| Compound | Symmetry | Case | Method | Remark | Result | experiment |
|---|---|---|---|---|---|---|
| tetragonal Pt-Ni-Cu compound PtNiCu$_6$ | P4/mmm, #123 | Zn-on-Ni substitution, 1 in 4 | SevenNet-l3i5 (machine-learned potential) | - | substitution energy -0.38 eV | - |
| Ge4H | - | sheet, with Cl for the outermost H | PBEsol | - | mean distance to the nearest neighbour 2.340 Å; height between the outermost atoms 14.91 Å; distance from a replaced site to the nearest atom of the rest of the film 2.165 Å | - |
| rock-salt ScN | Fm-3m | (001) surface, 9.0 Å film | HSE06 | - | theoretical band gap 1.07 eV | bulk ScN (Fm-3m): band gap 0.9 eV |
| alpha-LiIO$_3$ | - | - | LAK | - | theoretical widest gap near the Fermi level 3.926 eV; theoretical gap between filled and empty levels 3.926 eV | band gap 4.43 eV (experimental indirect gap at room temperature) |
| monoclinic Si$_7$Ge$_2$C$_2$Sn$_3$ | Cm, #8 | - | PET-MAD-S 1.6 (machine-learned potential) | - | volume 19.9 Å³/atom | - |
| hexagonal CaCdAsBr | P-6m2, #187 | - | HSE06 | - | theoretical band gap 0.57 eV | - |
| ST12 C | - | - | r2SCAN | - | volume 5.6 Å³/atom | C (Fd-3m): volume 5.67 Å³/atom (323 K, diffraction) |
| low quartz (SiO$_2$) | - | neutral Si monovacancy, 27-atom cell | PBEsol+D3 | - | net spin moment of the cell 4 μB; largest spin moment on one atom 0.614 μB | - |
| trigonal tantalum niobium nitride TaNbN | P3m1, #156 | - | RPBE | - | density of states within about 0.4 eV of the Fermi level 0.414 states/eV per atom | - |
| tetradymite (Bi$_2$Te$_2$S) | - | two-dimensional structure, 1 layer | PBE+D3(BJ) | - | theoretical band gap 0.99 eV | bulk Bi2Te2S (R-3m): band gap 0.22 eV (polycrystal, from the Seebeck coefficient against temperature) |
| monoclinic ordered Zr$_{0.5}$Ti$_{0.5}$Se$_2$ | P2/m, #10 | neutral Zr-on-Ti antisite, 24-atom cell | PBE+D3(BJ) | - | density of states within about 0.4 eV of the Fermi level 0.240 states/eV per atom | - |
| (100) tetragonal Ti-Ag compound TiAg surface | P4/nmm, #129 | 4.3 Å film | r2SCAN | - | density of states within about 0.2 eV of the Fermi level 1.346 states/eV per atom | - |
| RhCo | P-6m2 | neutral Rh-on-Co antisite, under +2% of biaxial strain in the (0001) plane, 36-atom cell | PBEsol | - | density of states within about 0.4 eV of the Fermi level 1.272 states/eV per atom; spin polarisation near the Fermi level -5.09 %; net spin moment of the cell 40.83 μB; largest spin moment on one atom 1.946 μB | - |
| (111) fluorite-type NiSi$_2$ surface | - | 18.9 Å film | PBEsol | doubtful: it includes the strain energy of another functional's geometry | surface energy 1.24 J/m2 | - |
| cassiterite (SnO$_2$) | - | (100) surface plane, 4.8 Å film | HSE06@PBE | - | electron affinity 6.10 eV | SnO2 (P42/mnm): electron affinity 4.8 eV |
| BaCuGaP2 | I-4m2 | Ge substituting for Ga, 1 in 5 | PBE | - | density of states within about 0.4 eV of the Fermi level 0.188 states/eV per atom | - |
| monoclinic ordered MoS$_{1.5}$Se$_{0.5}$ | P2$_1$/m, #11 | two-dimensional structure, 2 layers | LDA | - | electron affinity 4.70 eV | - |
| rhombohedral platinum telluride PtTe | R-3m, #166 | - | PBE+SOC | - | density of states within about 0.2 eV of the Fermi level 0.495 states/eV per atom; mean Fermi velocity 7.211 10⁵ m/s | - |
| Cd2AsBr (11-20) surface | P3m1 | 6.7 Å thick layer | PBEsol | - | electron affinity 4.20 eV | - |
| orthorhombic BaI2 | Pnma | (001) surface, 10.8 Å film | SevenNet-0+D3(BJ) (machine-learned potential) | - | surface energy 0.27 J/m2 | - |
| D022 VAl$_3$ | I4/mmm, #139 | - | WC | - | density of states within about 0.2 eV of the Fermi level 0.250 states/eV per atom; mean Fermi velocity 2.000 10⁵ m/s | - |
| MoSeTe | Pmn21 | sheet, 2 layers | r2SCAN | - | density of states within about 0.2 eV of the Fermi level 0.248 states/eV per atom | - |
| monoclinic ordered Ge$_{0.9}$Sn$_{0.1}$ | Cm, #8 | - | PBE | - | theoretical band gap 0.00 eV | Ge0.9Sn0.1 (alloy, Fd-3m): smallest direct gap 0.53 eV (film, 59 nm, 82 K, photovoltage spectroscopy) |
| (11-20) rhombohedral Cd$_5$SSe$_2$Te$_2$ surface | R3m, #160 | 8.9 Å film | PBE+D3 | doubtful: it includes the strain energy of another functional's geometry | surface energy 0.36 J/m2 | - |